Computed values

β-HfMo2O8 in C2/c, +2% biaxial strain in the (001) plane / DD-r2SCANH+SOC / calculated minimum direct band gap: 5.413 eV
KTO in Pm-3m, No. 221, shear strain of +5.4% between the [001] and [110] directions / r2SCAN / mean electronic dielectric constant ε_∞: 4.931 / n_avg (long-wavelength limit, mean over directions): 2.220; vs lab value: unstrained KTaO3 (Pm-3m): electronic permittivity = 4.592; unstrained KTaO3 (cubic perovskite, Pm-3m): refractive index = 2.24 (single crystal, paraelectric phase)
Al5Zn in P-6m2 / PBEsol / lowest optical phonon frequency at Γ (imaginary shown as negative): 31.83 cm⁻¹ / phonon contribution to the basal-plane electrical resistivity at room temperature: 4.908 μΩ cm / c-axis ρ_e-ph at room temperature: 4.457 μΩ cm / electron-phonon mass enhancement parameter λ: 0.513 / mean free path of electrons at room temperature: 13.90 nm
PtSn2 in I4/mcm / r2SCAN+rVV10 / DOS within ~0.2 eV of E_F: 0.454 states/eV per atom
ZnCd4S2Se3 in R3m, No. 160 / PET-MAD-S 1.6 (machine-learned potential) / G_Hill: 16.92 GPa / polycrystalline Young's modulus (Hill): 45.93 GPa / elastic stiffness c11: 77.51 GPa / elastic stiffness c12: 40.86 GPa / elastic stiffness c13: 37.96 GPa / elastic stiffness c33: 96.31 GPa
In4Al2PSb5 in P3m1 / PBEsol (remark: without LO-TO splitting) / top zone-centre optical mode: 322 cm⁻¹
Hf2PtPd in Cmmm, No. 65 / PBEsol (remark: doubtful: it relaxed to a cell whose proportions differ from the given one's by over 8%) / bulk modulus K: 185 GPa
cesium iodide in P63/mmc, No. 194 / r2SCAN (remark: without LO-TO splitting) / top zone-centre optical mode: 68 cm⁻¹; vs lab value: CsI (Pm-3m): highest zone-centre phonon = 63.7 cm⁻¹ (give or take 1.7)
YRhPt in Imma, No. 74 / PBEsol / formation energy: -0.93 eV atom⁻¹
Hg3ZnSeTe3 in Pmm2, No. 25 / SOGGA (remark: without LO-TO splitting) / top zone-centre optical mode: 186 cm⁻¹
MgHfPtZn in F-43m, No. 216 / PBEsol / V/N: 16.6 Å^3/atom
ZrNiSi2 in P4/nmm, No. 129 / PBEsol / formation energy: -0.76 eV atom⁻¹
Nb2Mo3 in R-3m, No. 166 / PET-OMAD-S (machine-learned potential) (remark: without LO-TO splitting) / top zone-centre optical mode: 237 cm⁻¹
Ba2Sn3O8 in C2/m, No. 12 / HISS / calculated band gap: 4.92 eV
L12-ordered Ni3Co, +2.4% biaxial strain in (001), no Poisson relaxation / PET-OMat-S (machine-learned potential) / strain energy: 15.12 meV per atom / ⟨σ_∥⟩ (tension positive): 8.933 GPa
Na2SrGeCl6 in R3, No. 146 / r2SCAN (remark: doubtful) / hole conductivity effective mass (directional harmonic mean): 3.730 m0